DFT results

BiAgGe2P4 (I-4, No. 82), biaxially strained by +2% in the (001) plane / PBE / volume 24.1 Å³/atom
TaOTe (Pmn21, No. 31) / PBE / density of states within about 0.2 eV of the Fermi level 0.636 states/eV per atom
Al2InScN4 (Imma, No. 74), Imma atomic arrangement with 62% mixed pairs / rev-vdW-DF2 (remark: doubtful: it includes the strain energy of another functional's geometry) / energy relative to the P2/m order 59.53 meV/atom
Y2Mg3As4 (P-43m, No. 215), biaxially strained by +0.75% in the (001) plane / PBE (remark: without LO-TO splitting) / top optical phonon 305 cm-1
Ni4GeSi3 (Pm), +1.6% biaxial strain in the (001) plane / MACE-MPA-0 (machine-learned potential) / volume 12.6 Å³/atom
InGaB2N4 (P2/m, No. 10) / AM05 (remark: doubtful: it includes the strain energy of another functional's geometry) / energy of formation -0.28 eV/atom
Zn5MgO6 (P3m1, No. 156), biaxially strained by +2% in the (0001) plane / HSE06@PBE / calculated band gap 2.80 eV
NiCoGeSi (P21, No. 4) / PBEsol / lattice constant a 4.512 Å / lattice constant b 4.533 Å / lattice constant c 4.524 Å / density 7.837 g/cm³ / mean distance to the nearest neighbour 2.341 Å / β of the conventional cell 90.79 °
CoMnTi2 (P4/mmm, No. 123) / SevenNet-l3i5 (machine-learned potential) / volume 13.2 Å³/atom
CeAsO (P4/nmm, No. 129) / r²SCAN (remark: doubtful: the cells may be in different spin or electronic states, so their differences needn't come from the stated change) / density of states within about 0.2 eV of the Fermi level 0.422 states/eV per atom / spin polarisation near the Fermi level 57.62 % / largest spin moment on one atom 0.876 μB
ordered In0.5Ga0.5N (P-4m2, No. 115), biaxially strained by +0.5% in the (001) plane / PET-OMAD-S (machine-learned potential) (remark: without LO-TO splitting) / top optical phonon 604 cm-1
Y2CoGa8 (P4/mmm), -1% uniaxial strain along [001] / r²SCAN / calculated band gap 0.00 eV
ZnCdMgO3 (Cm, No. 8), biaxially strained by +1.5% in the (001) plane / r²SCAN / calculated smallest direct gap 1.251 eV
ordered Sn0.125Si0.875C (P3m1, No. 156), biaxially strained by -1.6% in the (0001) plane / PBE / energy relative to the unstrained cell 9.832 meV/atom / mean in-plane stress, positive in tension -8.978 GPa
NaLiV2O6 (C2/c), +2% biaxial strain in the (001) plane / PBEsol / longest distance from V to its first shell of neighbours 1.788 Å / strain normal to the (001) plane -0.822 %
nickel, biaxially strained by -0.5% in the (111) plane / MACE-MPA-0 (machine-learned potential) / volume 10.8 Å³/atom; vs expt.: unstrained Ni (Fm-3m): volume = 10.94 Å³/atom (293 K, diffraction)
ordered In0.5Ga0.5Sb (P3m1, No. 156) / PBE (remark: doubtful) / elastic constant C44 18.30 GPa / Poisson's ratio (Hill average) 0.261 / Vickers hardness (empirical estimate) 3.387 GPa / longitudinal speed of sound in a polycrystal 3.603 km/s / transverse speed of sound in a polycrystal 2.049 km/s / elastic Debye temperature 210.8 K
PbGe2Se3 (P-3m1, No. 164), +1.6% (0001) biaxial strain, out-of-plane dimension fixed / PBE / mean distance to the nearest neighbour 2.923 Å / shortest distance from Se to its first shell of neighbours 2.887 Å / longest distance from Se to its first shell of neighbours 3.098 Å
ordered Hf0.5Ti0.5O2 (P21/m, No. 11) / rev-vdW-DF2 (remark: doubtful) / hole mass (harmonic mean over directions) 1.646 m_e
Ti3Si5C8 (P-4, No. 81) / PBEsol (remark: doubtful: it includes the strain energy of another functional's geometry) / energy of formation -0.07 eV/atom
hafnium ditelluride (P-3m1, No. 164) / WC / density of states within about 0.2 eV of the Fermi level 0.304 states/eV per atom / mean Fermi velocity 5.226 10⁵ m/s
Bi2Sb2SeS3Te2, 2D form / PET-OMat-S (machine-learned potential) (remark: without LO-TO splitting) / top optical phonon 230 cm-1
Ti4HfC2N3 (Imm2, No. 44), biaxially strained by +2% in the (001) plane / PBE / longest distance from Ti to its first shell of neighbours 2.254 Å / strain normal to the (001) plane -1.003 %
half-Heusler titanium cobalt antimonide (F-43m, No. 216), biaxially strained by +2.4% in the (111) plane / PBE / volume 17.5 Å³/atom
vanadium dioxide (Imma, No. 74) / PBEsol (remark: doubtful: it includes the strain energy of another functional's geometry) / energy relative to the I4/mmm structure 29.67 meV/atom
AlCuTi2 (P4/mmm, No. 123), biaxially strained by +0.5% in the (001) plane / PBE / density of states within about 0.2 eV of the Fermi level 1.003 states/eV per atom
K2ZnSiSe4 (I-4) / PET-MAD-S 1.6 (machine-learned potential) / elastic constant C44 15.32 GPa / Poisson's ratio (Hill average) 0.318 / longitudinal speed of sound in a polycrystal 3.486 km/s / transverse speed of sound in a polycrystal 1.803 km/s / elastic Debye temperature 198.0 K
CdSnO2 (Cm, No. 8), Cm atomic arrangement with 33% mixed pairs / PBE+D3(BJ) / density of states within about 0.4 eV of the Fermi level 0.084 states/eV per atom / energy relative to the Cm order with 100% unlike pairs 100.8 meV/atom
MoCaS2Cl (I-4m2, No. 119) / LDA / density of states within about 0.2 eV of the Fermi level 0.562 states/eV per atom
Ag7LiO4 (C2/m, No. 12) / AM05 / calculated band gap 0.52 eV
FeSr2TeO6 (I4/m, No. 87) / PW91+U / net moment 0.42 μB/atom
rock-salt indium nitride, biaxially strained by +0.75% in the (001) plane / PBEsol (remark: without LO-TO splitting) / top optical phonon 304 cm-1; vs expt.: InN (F-43m): highest zone-centre phonon = 457 cm⁻¹ (film, Raman scattering)